DFT results

## Ca$_2$RuO$_4$ (space group Cmce), at 4 GPa
DFT (PBEsol) results
net magnetic moment: 0.15 μB per atom

## Na$_2$MgSiS$_4$ (space group I$\bar{4}$2m)
r2SCAN meta-GGA results
calculated band gap: 3.85 eV

## Na$_2$PtC$_6$N$_6$ (space group P$\bar{3}$1m), +1.5% biaxial strain in the (0001) plane, other dimensions held
PET-OMAD-S (machine-learned potential) results
energy relative to the unstrained cell: 0.977 meV/atom
mean in-plane stress, positive in tension: 0.568 GPa

## beta-PbO (space group Pbcm), +1.6% uniaxial strain along [001], other dimensions held
HSE06+D3 results
calculated smallest direct gap: 3.476 eV
energy relative to the unstrained cell: 1.122 meV/atom
uniaxial stress, positive in tension: 1.460 GPa
measured: unstrained PbO (P4/nmm): smallest direct gap 2.84 eV (300 K, optical absorption)